{"formula": "Al3Ta", "sg": "P4/mmm", "xc": "PET-OMAD-S (machine-learned potential)", "C44 [GPa]": 26.95, "Poisson's ratio (Voigt–Reuss–Hill average)": 0.340, "longitudinal wave speed c_L in a polycrystal [km s⁻¹]": 4.883, "polycrystalline shear wave velocity [km s⁻¹]": 2.403, "Debye temperature derived from elastic moduli [K]": 316.7}
{"formula": "Cs3NbO2S2", "sg": "Imm2", "xc": "PBE0-1/3", "computed direct gap E_g,dir [eV]": 5.355}
{"formula": "delafossite CoO2Pt", "case": "-1.2% (0001) biaxial strain", "xc": "DFT (r2SCAN)", "lowest zone-center optical phonon frequency (negative if imaginary) [cm⁻¹]": 164.5}
{"formula": "Cd3PbS4", "sg": "Pm-3m", "xc": "DFT (r2SCAN)", "mean atomic volume [Å^3/atom]": 21.9}
{"formula": "ordered Sn0.25Si0.25Ge0.5", "sg": "Pmm2", "case": "[100] axis strained uniaxially by -1.6%", "xc": "PET-OMat-S (machine-learned potential)", "mean atomic volume [Å^3/atom]": 25.6}
{"formula": "Fe2NiPt3", "sg": "C2/m", "xc": "hybrid DFT (HSE06)", "E_f [eV per atom]": -0.53}
{"formula": "AuBa4C2NaO10", "sg": "I-42m", "case": "under 12 GPa", "xc": "DFT-PBEsol", "remark": "without LO-TO splitting", "maximum zone-center phonon frequency (no LO-TO splitting) [cm⁻¹]": 1494}
{"formula": "low-pressure BMg3N3", "xc": "DFT-PBEsol", "lowest zone-center optical phonon frequency (negative if imaginary) [cm⁻¹]": 48.26, "mean high-frequency relative permittivity": 4.226, "zero-frequency electronic refractive index (directional average)": 2.056}
{"formula": "NaAg2BiCl6", "sg": "R3", "xc": "DFT (r2SCAN)", "electron band mass [m_0]": 1.04}
{"formula": "vacancy-ordered layered perovskite Bi2Br9Cs3", "case": "-3% (0001) biaxial strain", "xc": "rev-vdW-DF2", "computed E_g [eV]": 2.43, "lab value": "unstrained Bi2Br9Cs3 (layered vacancy-ordered perovskite, P-3m1): optical gap 2.46 eV (powder, UV-vis reflectance)"}
{"formula": "RbNaLi2Se2", "sg": "P4mm", "xc": "PET-OMat-S (machine-learned potential)", "mean atomic volume [Å^3/atom]": 25.4}
{"formula": "AgGaHg2Se4", "sg": "I-42m", "xc": "PBE0", "mean atomic volume [Å^3/atom]": 27.2}
{"formula": "TeSe", "sg": "C2", "xc": "PET-OMAD-S (machine-learned potential)", "modulus of rigidity (Hill average) [GPa]": 24.26, "polycrystalline Young's modulus (Hill) [GPa]": 56.94, "ω_max(Γ) of the simulation cell [cm⁻¹]": 197.6, "ΔH_mix from the P3121 end members Te and Se [meV atom⁻¹]": -19.15, "Poisson's ratio (Voigt–Reuss–Hill average)": 0.173, "longitudinal wave speed c_L in a polycrystal [km s⁻¹]": 3.154}
{"formula": "Nb4Rh4SbSn3", "sg": "P-43m", "xc": "HSE03", "mean atomic volume [Å^3/atom]": 19.3}
{"formula": "CrV", "sg": "Pm-3m", "xc": "WC", "electronic DOS in a window of about ±0.4 eV centered on the Fermi energy [states/eV per atom]": 1.048}
{"formula": "NbSe4W", "sg": "Cm", "xc": "BEEF-vdW", "mean atomic volume [Å^3/atom]": 22.6}